GGA-PBE predicts that the GeSi5(11-20) surface (P3m1, No. 156) (5.9 Å film with H-terminated surfaces) has an electron affinity χ of 3.33 eV. PW91 predicts that the ordered Zr0.5Ti0.5O2(100) surface (I-4m2, No. 119) (film thickness 9.7 Å) (remark: doubtful: it includes the strain energy of another functional's geometry) has a γ_surf of 0.69 J m-2. TPSS predicts that CaO4Ti2 (Cmcm, No. 63) has a density of states within about 0.4 eV of the Fermi energy of 0.404 states/eV per atom. r²SCAN predicts that Nb2O8TaV (P-1, No. 2) has a net magnetic moment μ of 0.33 Bohr magnetons per atom. GGA-PBEsol predicts that B6GaInN4P4 (Cm, No. 8) has a Ga–neighbour distance averaged over the 2 closest atoms of 1.946 Å and an In–neighbour distance averaged over the 2 closest atoms of 2.141 Å. GGA-PBEsol gives Mn3Sn (P63/mmc, No. 194) (remark: doubtful) a density of states within about 0.2 eV of the Fermi energy of 0.959 states/eV per atom and a spin polarisation of the electronic states near the Fermi level of 17.25 %. r²SCAN predicts that a sheet of Sn2ZrPtS4Se4 has an ionisation energy of 6.28 eV. WC predicts that the (110) surface of K2BrI (P4/mmm) (5.9 Å film) has an electron affinity χ of 1.22 eV. WC gives the TeZn(110) surface (F-43m, No. 216) (film thickness 4.4 Å) a calculated band gap Eg of 2.43 eV. Measurements on bulk TeZn (F-43m) find a band gap of 2.3 eV (bulk). GGA-PBEsol gives an As-for-S substitution (As_S) in a sheet of BrGaS (As doping level: 12.5%) a vacuum work function of 5.91 eV. PBE+D3(BJ) gives a two-dimensional (2D) nanosheet of ordered In0.5Ga0.5Se (R3m, No. 160) (N = 3 layers) (remark: doubtful) an ionisation energy of 5.12 eV. PBE+D3(BJ) gives a neutral Ni vacancy in PtNiTe2 (R3m) (28-atom cell) a mean outward relaxation of the nearest neighbours around the defect of -0.330 Å and a maximum host-atom displacement Δr_max of 0.500 Å. PET-OMat-S (machine-learned potential) gives GdScSi2 (Amm2, No. 38) a VRH shear modulus G of 54.83 GPa, an isotropic Young's modulus in the Voigt–Reuss–Hill (VRH) scheme of 136.1 GPa, a ν (Hill average) of 0.241, an aggregate compressional wave velocity VP of 5.529 km/s, a polycrystalline shear wave velocity of 3.230 km/s and a ΘD (elastic) of 390.2 K. MACE-MPA-0 (machine-learned potential) gives the Cu2NiSn(001) surface (Cmcm, No. 63) (film thickness 8.7 Å) a γ_surf of 0.96 J m-2. HSE06@PBE predicts that the alpha-ClCs(110) surface (Pm-3m, No. 221) (film thickness 23.0 Å) has a calculated lowest direct bandgap of 5.696 eV. Experimentally, bulk ClCs (Pm-3m) has a band gap of 8.2 eV. EAM (force field) predicts that the AlCu(001) surface (C2/m, No. 12) (film thickness 4.3 Å) has a γ_surf of 1.44 J m-2. GGA-PBEsol gives the Pd4Se(001) surface (P-421c, No. 114) (film thickness 11.3 Å) a vacuum work function of 4.82 eV. vdW-DF predicts that Mg3O8Si2Zn (P-3m1, No. 164) has a CBM effective mass of 0.39 m₀. GGA-PBE gives ordered Sn0.625Ge0.125Si0.25 (Cm, No. 8) a density of states within about 0.4 eV of the Fermi energy of 0.083 states/eV per atom and a mixing energy relative to Ge3Si and Sn3Si in the R3m structure of 6.488 meV atom⁻¹. GGA-PBE gives AlN2Y (P4/mmm, No. 123) a V/N of 12.2 Å³/atom. GGA-PBE gives the PdPtSi2(100) surface (Pmn21, No. 31) (film thickness 7.2 Å) a density of states within about 0.4 eV of the Fermi energy of 0.418 states/eV per atom. r²SCAN gives KS2Y (R-3m, No. 166) a unit cell dimension a of 4.042 Å and a unit cell dimension c of 21.95 Å. Measurements on it find a = 4.022 Å (α-NaFeO2 type, X-ray diffraction). GGA-PBEsol gives Rh3Te4 (C2/m, No. 12) a V/N of 21.7 Å³/atom. GGA-PBEsol gives Ba2O16Zr7 (R-3, No. 148) a formation enthalpy of -3.47 eV/atom. HSE06@PBE gives the wurtzite SZn(11-20) surface (P63mc, No. 186) (film thickness 3.8 Å) an electron affinity χ of 2.95 eV. Experimentally, SZn (phase not stated) has an electron affinity of 3.9 eV (300 K). PBE0@PBE predicts that a two-dimensional (2D) nanosheet of BrIn (Cmcm, No. 63) (N = 2 layers) has an electron affinity χ of 2.48 eV. GGA-PBE gives a (001) slab of MnP (thickness ≈ 9 Å, As substituted for the outermost P) a density of states within about 0.2 eV of the Fermi energy of 0.686 states/eV per atom, a spin polarisation of the electronic states near the Fermi level of -16.13 % and a maximum site-projected spin moment of 2.413 μB. MACE-MPA-0 (machine-learned potential) predicts that the Al4Cu(001) surface (I4/m, No. 87) (film thickness 5.9 Å) has a γ_surf of 0.85 J m-2. GGA-PBEsol predicts that a (001) slab of CaSi (thickness ≈ 8 Å, Ba substituted for the outermost Ca) has a mean distance to the closest neighbouring atom of 2.728 Å, a vertical height h between the lowest and highest atoms of 6.994 Å and a shortest interatomic distance between a substituted site and the remainder of the film of 3.196 Å. PBE+D3(BJ) gives a two-dimensional (2D) nanosheet of Se2Ta (P63/mmc, No. 194) (N = 4 layers) a vacuum work function of 5.41 eV. Measurements on Se2Ta (P63/mmc) find a work function of 5.5 eV (film, 4 layers, in-situ ultraviolet photoemission). GGA-PBE gives neutral Si on the Ge site (Si_Ge) in ordered NiGe0.25Si0.75 (Pm, No. 6) (32-site supercell, all Δμ = 0 relative to the elemental phases) a formation energy E_f of -0.44 eV. GGA-PBEsol gives ordered Hf0.25Ti0.75O2 (P2/m, No. 10) a unit cell dimension a of 4.639 Å, a unit cell dimension b of 3.019 Å, a unit cell dimension c of 9.286 Å and a conventional-cell β of 90.12 °.